DFT results

When CaNi2As2 (I4/mmm) is measured, the plasma energy is 4.34 eV (single crystal, in the basal plane, 300 K, ab-plane reflectance). We ran r2SCAN on CaNi2As2 (I4/mmm) and found that its density of states N(E) averaged over approximately EF ± 0.2 eV is 0.487 states/eV per atom, its Drude ħω_p (rms average over x, y and z) is 4.792 eV, its Drude ħω_p (ab-plane component) is 4.270 eV, its Drude plasma energy ħω_p along the c axis is 5.694 eV, its (ρλ)_avg over directions is 12.39 10⁻¹⁶ Ω m² and its product of resistivity and electron mean free path in the ab plane is 14.77 10⁻¹⁶ Ω m².

When trigonal Li2BaSrAs2 (P-3m1) is calculated with SevenNet-l3i5 (machine-learned potential), the lowest optical phonon frequency at Γ (imaginary shown as negative) is 60.75 cm^-1.

When AgZnVSO3 (P1) is calculated with BLYP, the harmonic mean of the directional hole effective masses is 1.494 m0.

We ran PBEsol on hexagonal sodium fluorotitanate (P-62m) and found that its formation energy per atom is -3.04 eV atom⁻¹.

We ran SevenNet-0+D3(BJ) (machine-learned potential) on Ba2AsTaO6 (Fm-3m) and found that its bulk elastic modulus is 158 GPa.

We ran vdW-DF-C09 on triclinic SrPbCl2I2 (P-1) and found that its calculated lowest direct band-gap energy E_dir is 3.184 eV.

We ran rev-vdW-DF2 on cubic NiAlGe (F-43m) and found that its calculated band gap is 0.00 eV.

We ran PBEsol on orthorhombic calcium peroxide (Immm) and found that its arithmetic mean of the Voigt and Reuss shear moduli is 43.33 GPa, its VRH Young's modulus is 113.9 GPa, its Poisson's ratio (Hill) is 0.314, its polycrystalline longitudinal sound velocity is 7.097 km/s and its transverse sound velocity vt of the polycrystalline aggregate is 3.694 km/s.